Simulation summary

compound, symmetry, method, result, expt.
monoclinic WO2, P21/c, AM05, length of lattice vector a 5.566 Å; cell parameter along the b axis 4.896 Å; c 5.654 Å; lattice parameter β 120.95 deg, "a = 4.86, c = 2.77 Å (distorted rutile, rutile-type subcell of distorted form, on the paper's own axes)"
PbTl₄Te₃, "I4/mcm, No. 140", r2SCAN+D4, cell volume per atom 33 Å³/atom, volume = 31.96 Å³/atom (diffraction)
Sn₂ZnNa₂S₆, "Fdd2, No. 43", PBE, cell volume per atom 27 Å³/atom, "volume = 25.28 Å³/atom (293 K, diffraction)"
rutile ZnF2, P42/mnm, r2SCAN+D4, rigidity modulus μ of the isotropic aggregate 36.3 GPa; effective isotropic Young modulus Y 98.8 GPa; isotropic Poisson ratio ν 0.362; elastic modulus C11 132 GPa; elastic modulus C12 109 GPa; elastic modulus C13 99.3 GPa, "shear modulus = 39.4 GPa, Poisson's ratio = 0.341 (rutile, 298 K, Hill average of single-crystal constants, ultrasonic pulse), C11 = 125.5 GPa, C12 = 91.8 GPa, C13 = 83 GPa"
holmium orthovanadate, "I4₁/amd, No. 141", r2SCANh, formation enthalpy -3.3 eV atom⁻¹, -
CdBiO₂Cl, "P2₁/m, No. 11", HSE06, cell volume per atom 20 Å³/atom, "volume = 18.65 Å³/atom (293 K, diffraction)"
chromium monosilicide, "P2₁3, No. 198", optB88-vdW, formation enthalpy -0.2 eV atom⁻¹, "formation enthalpy = -53.3 kJ/mol (298 K, Knudsen effusion mass spectrometry)"
marshite (copper(I) iodide), -, LDA, electronic part of the relative permittivity (εel) 6.80, electronic permittivity = 5.5 (optical dielectric constant)